Calculated properties

1. C14 Laves phase KAu<sub>2</sub> (P6<sub>3</sub>/mmc, No. 194): PBE+D3 D(E) averaged from about 0.4 eV below to about 0.4 eV above E<sub>F</sub> 0.245 states/eV per atom
2. reidite (ZrSiO4) (I41/a), N substituting for O, 6.25% N: GGA-PBEsol calculated widest band gap in the vicinity of the Fermi level 2.814 eV, calculated energy gap between occupied and unoccupied states 0.861 eV [lab value: undoped ZrSiO4 (I41/amd): band gap 7.1 eV (estimate from synchrotron-excited luminescence spectra)]
3. (100)-oriented InGaTe<sub>5</sub> surface (I-4, No. 82), 7.9 Å thick layer: GGA-PBEsol conduction band minimum below the vacuum level 4.13 eV
4. 3R graphite (C), two-dimensional structure, N = 2 layers: rev-vdW-DF2 mean nearest-neighbor separation 1.423 Å, distance between the outermost atomic planes 3.341 Å, mean interlayer spacing ⟨d⟩ 3.341 Å
5. ordered KI<sub>0.5</sub>Cl<sub>0.5</sub> (P4/mmm, No. 123): PBE+D3(BJ) calculated E<sub>gap</sub> 4.34 eV
6. (10-10)-oriented PbCdS<sub>2</sub> surface (R-3m, No. 166), 6.9 Å thick layer: GGA-PBEsol conduction band minimum below the vacuum level 4.33 eV
7. Al<sub>5</sub>Ga<sub>3</sub>Te<sub>3</sub>Se<sub>3</sub>S<sub>2</sub> (Pm, No. 6): r2SCAN+D3(BJ) E<sub>f</sub> -0.66 eV/atom
8. (100)-oriented ordered W<sub>0.5</sub>Mo<sub>0.5</sub>Si<sub>2</sub> surface (C2/m, No. 12), 15.6 Å thick layer: MACE-MPA-0 (machine-learned potential) specific surface energy 2.22 J/m²
9. Pt: EAM (force field) shear modulus (VRH average) 62.12 GPa, VRH Young's modulus 173.6 GPa, elastic constant C<sub>11</sub> 341.8 GPa, elastic constant C<sub>12</sub> 250.0 GPa, elastic constant C<sub>44</sub> 76.07 GPa, Poisson's ratio (Hill) 0.397 [lab value: shear modulus 64 GPa (approximate, sample dependent), Young's modulus 170 GPa (fcc, 293 K), C11 346.7 GPa (cubic, single crystal), C12 251 GPa (cubic, single crystal, 298 K), C44 76.5 GPa (single crystal, 300 K), Poisson's ratio 0.387 (annealed)]
10. SnGe7 (P3m1), neutral Ge vacancy (site 6 of 7), 32-atom cell: HSEsol (remark: doubtful: the moment doesn't fit the electron count, so bands are partly filled on this k-mesh) calculated energy gap between occupied and unoccupied states 0.000 eV, total magnetization of the cell 1.446 μB, largest on-site spin moment 0.131 μB
11. (11-20)-oriented AuAg surface (R-3m, No. 166), 8.8 Å thick layer: PET-OMAD-S (machine-learned potential) specific surface energy 1.23 J/m²
12. MgIn3 (I4/mmm), (100) surface, 4.6 Å film: r²SCAN specific surface energy 0.57 J/m²
13. Bi<sub>5</sub>SbTe<sub>9</sub>, neutral vacancy on the tellurium sublattice (VTe) (site 7 of 9) in a sheet, calculated in a cell of 30 atoms: LAK (remark: doubtful) valence band maximum below the vacuum level 4.99 eV
14. TaTe4 (P4/mcc): r²SCAN elastic constant C<sub>44</sub> 15.12 GPa, Poisson's ratio (Hill) 0.243, longitudinal sound speed in the polycrystalline material 3.035 km/s, transverse acoustic velocity v<sub>T</sub> in polycrystalline form 1.768 km/s, elastic-constant Debye temperature T<sub>D</sub> 187.8 K
15. (110)-oriented cubic elpasolite Rb<sub>2</sub>KCrF<sub>6</sub> surface, 9.5 Å thick layer: GGA-PBE valence band maximum below the vacuum level 4.15 eV
16. β-TaNO: HSE06@PBE calculated minimum vertical band gap 3.532 eV [lab value: smallest direct gap 2.67 eV (powder, optical)]